Simulation summary

crystal & symmetry & system & method & remark & result & observed \\
\hline
laitakarite (Bi$_4$Se$_3$) & - & Pb$_\text{Bi}$ (next to 6 Se), 6.25% Pb-doped & LDA & - & theoretical gap between filled and empty levels 0.000 eV & - \\
Pt2 S2 Se1 Te1 & Pm & Br$_\text{Te}$, substitution level 1/4 & optB88-vdW & - & density of states within about 0.4 eV of the Fermi level 0.294 states/eV per atom & - \\
Y3LuO6 & R3 & neutral Y vacancy (site 3 of 3), 30-atom cell, from the pure elements & PBE & - & formation energy 13.00 eV & - \\
Al1 Cu2 Ni1 & F$\bar{4}$3m & V$_\text{Cu}^{×}$ (next to 4 Al and 4 Cu), 32-atom simulation cell & PBEsol & - & mean outward shift of the defect site's first shell of neighbours -0.152 Å; largest shift of a host atom 0.242 Å & - \\
In2 N5 Y3 & R$\bar{3}$m & (11$\bar{2}$0) face, 6.9-Å-thick slab & HSE06 & - & theoretical smallest direct gap 1.408 eV & - \\
2H-tin(IV) sulfide & P$\bar{3}$m1 & free-standing 2D crystal, N = 3 layers & PBE+D3 & - & electron effective mass 0.38 m_e & - \\
C1 In1 & P6$_3$/mmc & (0001) face, 12.5-Å-thick slab & revPBE+D3(BJ) & - & theoretical band gap 0.00 eV & - \\
rhombohedral bismuth triselenide & - & free-standing 2D crystal, N = 2 layers & rSCAN & - & ionization potential 5.80 eV & - \\
MgCdSe2 & P63mc & Br substituting for Se (next to 1 Cd and 3 Mg), 25% Br & HSE06 & doubtful & net spin moment of the cell 0.125 μB; largest spin moment on one atom 0.011 μB & - \\
C1 In1 Nb1 Ti1 & P$\bar{6}$m2 & (11$\bar{2}$0) face, 7.9-Å-thick slab & r2SCAN & - & work function 3.60 eV & - \\
HgTe (mercuric telluride) & F$\bar{4}$3m & (110) face, 7.1-Å-thick slab & PBE & - & ionization potential 4.97 eV & HgTe (F-43m): ionisation energy 5.5 eV (photoelectric threshold) \\
Bi1 Sn1 & I$\bar{4}$m2 & (100) face, 9.3-Å-thick slab & LDA & - & work function 4.46 eV & - \\
cuprite dicopper oxide & - & - & PBE & - & theoretical widest gap near the Fermi level 0.610 eV; theoretical gap between filled and empty levels 0.610 eV & band gap 2.0 eV (0 K) \\
Bi1 Sb3 Se2 Te4 & - & free-standing 2D crystal & HSEsol & - & electron affinity 4.48 eV & - \\
Mg1 O4 Zn3 & P3m1 & (11$\bar{2}$0) face, 4.9-Å-thick slab & HSE06@PBE & - & ionization potential 7.31 eV & - \\
Ga1 In1 N2 & Pmn2$_1$ & (100) face, 6.7-Å-thick slab & PBEsol & - & surface energy 1.43 J/m2 & - \\
Hf1 O8 Zr3 & Amm2 & Nb$_\text{Zr}$ (site 2 of 2), substitution level 1/6 & PBEsol & - & net spin moment of the cell 1 μB; largest spin moment on one atom 0.436 μB & - \\
Rb$_2$TeBr$_6$ (rubidium hexabromotellurate(IV)) & Fm$\bar{3}$m & - & LDA & - & static dielectric constant 10.5 & - \\
Hf1 O8 Ti2 Zr1 & I$\bar{4}$m2 & - & PBE & - & lattice constant a 6.823 Å; lattice constant c 6.416 Å; density 5.487 g/cm³; mean distance to the nearest neighbour 1.862 Å; shortest distance between two atoms 1.811 Å & - \\
CaCH$_2$O$_3$Cl & C2/m & La$_\text{Ca}$, substitution level 1/4 & SevenNet-l3i5 (machine-learned potential) & - & substitution energy -0.96 eV & - \\
HfSiTe4 & Cmc21 & (110) surface, 7.6 Å film & LAK & doubtful: it includes the strain energy of another functional's geometry & surface energy 0.54 J/m2 & - \\
S1 Se1 Zn2 & P3m1 & V$_\text{Zn}^{×}$ (next to 1 S and 3 Se), 36-atom simulation cell & PBE & doubtful: the moment doesn't fit the electron count, so bands are partly filled on this k-mesh & net spin moment of the cell 0.750 μB; largest spin moment on one atom 0.102 μB & - \\
Al4 As1 P3 & Cm & (010) face, 9.8-Å-thick slab & PBE+D3(BJ) & doubtful: it includes the strain energy of another functional's geometry & surface energy 1.10 J/m2 & - \\
Ba1 Pt1 Si3 & I4mm & - & PBE & - & density of states within about 0.4 eV of the Fermi level 0.323 states/eV per atom & - \\
4H-gallium(II) selenide & - & free-standing 2D crystal, thickness 1 layer & GLLB-SC & - & theoretical band gap 3.31 eV & GaSe (P63mc): band gap 3.5 eV (film, 1 layer, 77 K, scanning tunnelling spectroscopy) \\
sphalerite-type cadmium(II) telluride & - & - & LDA & - & lattice constant a 6.423 Å; density 6.017 g/cm³; mean distance to the nearest neighbour 2.781 Å; shortest distance between two atoms 2.781 Å & a = 6.482 Å (zincblende, 298 K), density 5.87 g/cm³ (cubic, 300 K) \\
RbH2ZnOI3 & Cc & - & MACE-MPA-0 (machine-learned potential) & - & formation energy -1.15 eV/atom & - \\
4H-niobium(IV) selenide & P$\bar{6}$m2 & free-standing 2D crystal, N = 2 layers & PBE+D3(BJ) & - & density of states within about 0.2 eV of the Fermi level 0.861 states/eV per atom & - \\
Ga1 Sc5 Te2 Zr1 & Amm2 & - & PET-OMat-S (machine-learned potential) & - & shear modulus (Hill average) 39.54 GPa; Young's modulus (Hill average) 100.7 GPa; highest zone-centre vibration of the computed cell 258.9 cm⁻¹; energy of mixing from Sc6GaTe2 and Zr6GaTe2 in the P-62m structure -3.637 meV/atom; Poisson's ratio (Hill average) 0.273; longitudinal speed of sound in a polycrystal 4.920 km/s & - \\
Al1 Ga1 P2 & P3m1 & (11$\bar{2}$0) face, 3.9-Å-thick slab & PBEsol & doubtful: it includes the strain energy of another functional's geometry & surface energy 0.76 J/m2 & - \\
Ga1 Se1 Te1 Tl1 & R3m & free-standing 2D crystal, N = 3 layers & PBE+D3(BJ) & - & theoretical band gap 0.00 eV & - \\
Mo1 S5 Se1 W2 & - & V$_\text{W}^{×}$ (next to 5 S and 1 Se) in a sheet, 27-atom cell, μ$_i$ = μ$_i$(pure element) & PET-MAD-S 1.6 (machine-learned potential) & - & formation energy 5.57 eV & - \\